Simulation summary

formula; space group; case; functional; remark; result; experimental value
SrMg2N2; P-3m1; -; r2SCANh; -; "high-frequency relative permittivity 5.08; frequency of the lowest Γ-point optical mode 142 cm^-1; frequency of the highest optical mode at the Γ point (LO–TO splitting included) 616 cm^-1"; -
TeSe; P1; -; r2SCAN+rVV10; -; r2SCAN Boltzmann-transport lattice thermal conductivity κ_l along the best-conducting direction at 300 K 2.54 W/m-K; -
Y3MnCo8; R3m; -; r²SCAN; -; red-green coordinate a* minus yellow-blue coordinate b* -3.1; -
alpha-titanium carbosilicide; -; -; r²SCAN; -; "mass density 4.51 g/cm^3; energy above the convex hull of competing phases -9 meV per atom; cohesive energy (E_coh) 6.59 eV/atom; Fermi-level density of states 0.36 per eV per atom"; density = 4.51 g/cm³
Cd2ZnTe3; Cc; -; G0W0 from r2SCAN (with r2SCAN's spin-orbit coupling added); -; "calculated G0W0+SOC direct band gap 1.74 eV; calculated difference between the direct and fundamental band gaps (G0W0+SOC) 0.00 eV"; -
Sc5O; C2/c; -; r2SCAN, with independent particles; -; "imaginary refractive index k of the film at 193 nm 1.66; thin-film refractive index (n) at λ = 193 nm 1.16"; -
Ca3(BO3)As; P63/mmc; -; r²SCAN; -; "r2SCAN-BTE κ_l ∥ a at 300 K 3.05 W/m-K; κ_L along b at 300 K (r2SCAN, phonon BTE) 3.05 W/m-K; phonon thermal conductivity along the c axis at 300 K from r2SCAN Boltzmann transport calculations 3.38 W/m-K; r2SCAN BTE mean free path Λ_50 at 50% thermal conductivity accumulation at 300 K 16.0 nm; mean κ_lat at 300 K with no phonon–isotope scattering (r2SCAN phonon BTE) 3.20 W/m-K; 4-phonon to total scattering rate ratio for heat-carrying modes (phonon BTE, r2SCAN, 300 K) 11.0 %"; -
AlSiCN; P3m1; -; Slack's formula on r2SCAN's elastic constants; -; κ_L (Slack, 300 K) 128.9 W/m-K; -
Sn4SbTe3; I4/mmm; -; r2SCAN+rVV10; -; V/N 31 Å³ per atom; -
Ag2BeSnSe4; I-42m; temperature: 100, grain: 2; Boltzmann equation in r2SCAN+rVV10; -; "BTE-calculated mean phonon thermal conductivity κ_ph at 100 K using the r²SCAN functional 3.12 W/m-K; smallest eigenvalue of the κ_L tensor at 100 K (r2SCAN-BTE) 2.31 W/m-K; κ_L anisotropy (max/min) at 100 K from the r²SCAN phonon BTE 1.52; mean ratio of phonon line width to phonon frequency at 100 K (DFT-BTE, r2SCAN) 1.70 %; ratio of coherence conductivity κ_c to total lattice thermal conductivity κ_L at 100 K (BTE with the r2SCAN functional) 2.00 %; r2SCAN-BTE mean phonon thermal conductivity κ_ph at 100 K with 2 nm grains 0.350 W/m-K"; -
AgCoF5; C2/c; -; r2SCAN+U; -; ΔE_f -1.8 eV/atom; -
Lu2Si2O7 (lutetium disilicate); P43212; -; HSE06; -; calculated bandgap 7.0 eV; Lu2Si2O7 (C2/m): optical gap = 7.15 eV (10 K, exciton peak in synchrotron VUV luminescence excitation)
MgZr3Tc2; P4/mmm; -; r²SCAN; -; "mass density 7.02 g/cm^3; energy above the convex hull of competing phases -6 meV per atom; cohesive energy (E_coh) 5.51 eV/atom; Fermi-level density of states 0.64 per eV per atom"; -
Cr3Si-type V3Ni (221) surface; -; -; r²SCAN; -; surface energy γ 2.9 J m-2; -
NaAlGe; P4/nmm; -; r²SCAN; -; magnetization M 0.0 Bohr magnetons per atom; -
CeNiTl; P-62m; -; r²SCAN; -; V/N 22 Å³ per atom; -
Sr2HfO4; Pbam; -; r²SCAN; -; bulk elastic modulus 122 GPa; -
Cu3NiO(PO4)2; P21/c; -; r2SCAN+U with the gap of HSE06, with independent particles; -; "imaginary refractive index k of the film at 193 nm 0.27; thin-film refractive index (n) at λ = 193 nm 1.80"; -
brunogeierite (iron(II) orthogermanate); -; -; r2SCAN+U; -; "mass density 5.50 g/cm^3; energy above the convex hull of competing phases -43 meV per atom"; density = 5.55 g/cm³ (spinel)
Ba12Pd5Cu; C2/m; -; r2SCAN+rVV10; -; "mass density 4.57 g/cm^3; energy above the convex hull of competing phases 20 meV per atom; cohesive energy (E_coh) 3.28 eV/atom; Fermi-level density of states 0.59 per eV per atom"; -
cubic dititanium carbide; -; -; r²SCAN; -; ΔE_f -0.7 eV/atom; -
zinc-blende ZnTe; -; -; Boltzmann equation in r2SCAN; -; "ratio of coherence conductivity κ_c to total lattice thermal conductivity κ_L at 300 K (BTE with the r2SCAN functional) 1.00 %; κ_L anisotropy (max/min) at 300 K from the r²SCAN phonon BTE 1.00; smallest eigenvalue of the κ_L tensor at 300 K (r2SCAN-BTE) 19.07 W/m-K; mean ratio of phonon line width to phonon frequency at 300 K (DFT-BTE, r2SCAN) 1.00 %; average lattice thermal conductivity at 300 K (r2SCAN) 19.07 W/m-K"; thermal conductivity = 18 W/(m K) (300 K)
Li2CdGeTe4; I-42m; -; r2SCAN+rVV10; -; ΔE_f -0.6 eV/atom; -
ZrSnF6; P2/c; -; PBE0; without LO-TO splitting; highest Γ-point phonon frequency 562 cm^-1; -